tetragonal YRu2Si2 in I4/mmm by PET-OMAD-S (machine-learned potential) -> modulus of rigidity (Hill average) 72.31 GPa, E_VRH 186.5 GPa, elastic stiffness coefficient c11 258.6 GPa, elastic stiffness coefficient c12 96.48 GPa, elastic stiffness coefficient c13 107.2 GPa, elastic stiffness coefficient c33 198.2 GPa
cubic Li2AuSn in F-43m by LDA -> density of states within about 0.2 eV of the Fermi energy 0.241 states/eV per atom, average band velocity magnitude at EF 10.86 10⁵ m/s
zinc-blende boron phosphide, +1.5% biaxial strain in the (110) plane, other dimensions held by GW (G₀W₀@PBE) -> calculated Eg^dir 4.063 eV; vs experiment: BP (F-43m): smallest direct gap 4.25 eV (film, photo- and electroreflectance)
tetragonal Cs2ClF in P4/mmm by LDA (remark: doubtful: the cell and its end members may not have kept one structure) -> mixing energy relative to CsF and CsCl in the Fm-3m structure 119.0 meV/atom
tetragonal ordered Cd0.5Hg0.5Se in P-4m2 by GGA-PBEsol (remark: without LO-TO splitting) -> highest phonon wavenumber at q = 0 (without LO–TO splitting) 181 1/cm
InBN2 in P-4m2 by GGA-PBEsol -> CBM effective mass 0.16 mₑ
In2AlP2As in I-4m2 by GGA-PBEsol -> mean atomic volume 24.4 Å^3/atom
KLaS2 in R-3m by HSE06 -> calculated Eg 3.34 eV; vs experiment: KLaS2 (R-3m): optical gap 3.82 eV (at room temperature, from the photoluminescence excitation spectrum, on a lightly Eu-doped single crystal)
cubic Mg4Ag4Bi3Sb in P-43m by GGA-PBEsol -> mean atomic volume 23.9 Å^3/atom
trigonal CaZn2P2 in P-3m1 by GGA-PBE -> mean atomic volume 19.4 Å^3/atom; vs experiment: volume 19.31 Å³/atom (diffraction)
marcasite-type ruthenium diarsenide by GW (G₀W₀@PBEsol) -> calculated Eg 0.79 eV; vs experiment: band gap 0.69 eV (powder, temperature-dependent resistivity)
tetragonal B4PAsSb2 in I-42m by LDA -> CBM effective mass 0.31 mₑ
hcp cadmium in P63/mmc, -0.8% uniaxial strain along [0001] by GGA-PBE -> density of states within about 0.2 eV of the Fermi energy 0.262 states/eV per atom, average band velocity magnitude at EF 12.82 10⁵ m/s, Drude ħω_p (rms average over x, y and z) 7.779 eV, bare in-plane plasma frequency ωp,ab 7.627 eV, c-axis Drude plasma frequency 8.074 eV, ρ × λ (directional average) 12.27 10⁻¹⁶ Ω m²
tetragonal LuBi2O4Cl in P4/mmm by r²SCAN -> calculated Eg^dir 2.034 eV
CsCl-type ScRu by PBE+rVV10L -> density of states within about 0.2 eV of the Fermi energy 0.937 states/eV per atom, average band velocity magnitude at EF 5.178 10⁵ m/s, Drude ħω_p (rms average over x, y and z) 7.367 eV, ρ × λ (directional average) 6.346 10⁻¹⁶ Ω m²
MgO in Fm-3m, -3.6% biaxial strain in the (111) plane, other dimensions held by WC -> CBM effective mass 0.37 mₑ